{"formula": "lithium antimonate (LiSbO3)", "sg": "#148", "case": "(11-20) face, 7.8-Å-thick slab", "xc": "SevenNet-l3i5 (machine-learned potential)", "surface energy [J/m²]": 1.14}
{"formula": "Hf2Ti2VN5", "sg": "#107", "case": "point defect C_N (next to 4 Hf and 2 Ti), 20% C-doped", "xc": "PBEsol", "density of states within about 0.4 eV of the Fermi level [states/eV per atom]": 0.500, "spin polarisation near the Fermi level [%]": 7.80}
{"formula": "ordered Sn0.25Si0.75O2", "sg": "#3", "xc": "rigid-ion Morse (force field)", "remark": "doubtful: it relaxed to a cell whose proportions differ from the given one's by over 8%", "volume [Å³ per atom]": 9.6}
{"formula": "cesium silver antimony chloride double perovskite", "sg": "#225", "xc": "r2SCAN", "static permittivity": 11.6}
{"formula": "PtSSe", "sg": "#11", "xc": "optB88-vdW", "volume [Å³ per atom]": 20.6}
{"formula": "ordered Ga0.5Al0.5N(0 1 0) surface", "sg": "#26", "case": "16.5-Å-thick slab", "xc": "PBEsol", "theoretical smallest direct gap [eV]": 2.319}
{"formula": "GeC", "sg": "R-3m", "xc": "PBE", "lattice constant a [Å]": 3.259, "lattice constant c [Å]": 16.54, "density [g/cm³]": 5.544, "mean distance to the nearest neighbour [Å]": 1.792, "shortest distance between two atoms [Å]": 1.565}
{"formula": "Ti2IrPdSi4", "sg": "#6", "case": "neutral point defect V_Ti (site 2 of 2), 32-atom simulation cell", "xc": "PBEsol", "mean outward shift of the defect site's first shell of neighbours [Å]": -0.099, "largest shift of a host atom [Å]": 0.189}
{"formula": "Zr2Co2In", "sg": "#127", "xc": "revPBE", "density of states within about 0.4 eV of the Fermi level [states/eV per atom]": 0.984}
{"formula": "hexagonal lanthanum oxide", "case": "point defect P_O (4-fold site), on 1 of 18 sublattice sites", "xc": "PBE", "substitution energy [eV]": 7.19}
{"formula": "ordered HgS0.5Se0.5", "sg": "#156", "case": "point defect I_Se, on 1 of 9 sublattice sites", "xc": "PBEsol", "substitution energy [eV]": -0.01}
{"formula": "K4AgAuAs2", "sg": "#12", "xc": "PBE", "theoretical band gap [eV]": 1.10}
{"formula": "zinc-blende gallium arsenide(1 1 0) surface", "sg": "#216", "case": "6.0-Å-thick slab", "xc": "RPBE", "ionization potential [eV]": 4.89, "expt.": "ionisation energy 5.47 eV ((110) face)"}
{"formula": "ordered Hf0.5Ti0.5O2(0 0 1) surface", "sg": "#12", "case": "12.9-Å-thick slab", "xc": "MACE-MPA-0 (machine-learned potential)", "surface energy [J/m²]": 0.41}
{"formula": "NbSSe", "sg": "#160", "case": "ultrathin sheet, 1-layer", "xc": "LDA (VWN)", "theoretical band gap [eV]": 0.00}
{"formula": "Cu3Al", "sg": "#47", "case": "neutral point defect V_Al, Al-rich limit, 32-atom supercell", "xc": "MACE-MPA-0 (machine-learned potential)", "defect formation energy [eV]": 1.53}